Computed values

In the lab, TiO2 (C2/m) shows a band gap of 3.0 eV (TiO2 (B), n-type). At the optB88-vdW level, TiO2(B) shows a calculated largest gap near EF of 2.844 eV and a calculated HOMO-LUMO gap of 2.844 eV. As measured, undoped TiS2 (P-3m1) has a band gap of 0.2 eV (approximate, degenerate semiconductor). At the HSE06+D3(BJ) level, Hf substituting for Ti in 1T-TiS2 (P-3m1) (1 in 9) shows a calculated largest gap near EF of 0.724 eV and a calculated HOMO-LUMO gap of 0.724 eV. In experiments on PtS2 (P-3m1), the band gap is 0.95 eV (layer-type structure). According to HSE06, 1T-PtS2 (No. 164) has a calculated largest gap near EF of 1.201 eV and a calculated HOMO-LUMO gap of 1.201 eV. At the vdW-DF3-opt2 level, As substituting for S (6-fold site) in AgBi2S3F (P21/m) (1 in 12) shows a calculated largest gap near EF of 0.200 eV and a calculated HOMO-LUMO gap of 0.000 eV. Measurements on undoped MgBi2O6 (P42/mnm) find an optical gap of 1.8 eV (diffuse reflectance). According to sX-LDA, S substituting for O (site 1 of 2) in MgBi2O6 (P42/mnm) (1 in 24) has a calculated largest gap near EF of 0.257 eV and a calculated HOMO-LUMO gap of 0.203 eV. At the PBEsol level, Gd replacing La in delafossite LaCuO2 (substitution level 1/13) shows a calculated largest gap near EF of 2.364 eV and a calculated HOMO-LUMO gap of 2.364 eV. Experimentally, MoTe2 (2H (alpha), P63/mmc) has a band gap of 0.96 eV (77 K, scanning tunneling spectroscopy). According to M11-L, hexagonal MoTe2 (No. 187) has a calculated largest gap near EF of 0.771 eV and a calculated HOMO-LUMO gap of 0.771 eV. At the rev-vdW-DF2 level, N replacing O (site 8 of 8) in monoclinic Al2TaNbO8 (No. 8) (12.5% N doping) (remark: doubtful) shows a calculated largest gap near EF of 2.354 eV. According to r2SCAN+rVV10, rhombohedral Sc7CoBr12 (No. 148) has a calculated largest gap near EF of 1.487 eV and a calculated HOMO-LUMO gap of 0.295 eV. When CdZn3Se4 (alloy, F-43m) is measured, the band gap is 2.46 eV (film, 15 K, photoluminescence). At the HSE06 level, Ga replacing Cd in monoclinic CdZn3Se4 (No. 8) (substitution level 1/4) shows a calculated largest gap near EF of 1.656 eV and a calculated HOMO-LUMO gap of 0.000 eV. As measured, CrSi2 (P6222) has a band gap of 0.4 eV (hexagonal C40, quoted from earlier experiments). According to CAM-B3LYP, C40 CrSi2 (P6222) has a calculated largest gap near EF of 4.122 eV and a calculated HOMO-LUMO gap of 4.122 eV. According to r2SCAN+D4, Ag2AlBSe4 (I-4) has a calculated largest gap near EF of 1.853 eV and a calculated HOMO-LUMO gap of 1.853 eV. According to HSE06, a neutral vacant Zn site (4-fold site) in orthorhombic Zn2HfO4 (No. 74) (28-atom host supercell) (remark: doubtful: the moment doesn't fit the electron count, so bands are partly filled on this k-mesh) has a calculated largest gap near EF of 2.659 eV, a calculated HOMO-LUMO gap of 0.000 eV, a total spin moment ms of the cell of 1.333 μ_B and a largest on-site spin moment of 0.537 μ_B. In experiments on undoped RuSi4P4 (P1), the optical gap is 1.9 eV (at an unstated temperature, by diffuse reflectance). At the r2SCAN level, As replacing P (site 4 of 4) in triclinic RuSi4P4 (No. 1) (substitution level 1/24) shows a calculated largest gap near EF of 1.661 eV and a calculated HOMO-LUMO gap of 1.661 eV. At the PBEsol level, Cd replacing Ga (site 2 of 5) in monoclinic In3Ga5P7As (No. 8) (substitution level 1/10) (remark: doubtful: it relaxed to a cell whose proportions differ from the given one's by over 8%) shows a calculated largest gap near EF of 0.753 eV and a calculated HOMO-LUMO gap of 0.000 eV. According to HSE06, orthorhombic CaPb4S5 (No. 71) has a calculated largest gap near EF of 1.344 eV and a calculated HOMO-LUMO gap of 1.344 eV.